Calculated properties

Formula & Space group & Theory & V/N [A^3/atom] & experiment \\
\hline
C$_{11}$H$_{13}$ClN$_{2}$O & No. 2 & r2SCAN+rVV10 & 9.3 & volume 9.93 Å³/atom (296 K, diffraction) \\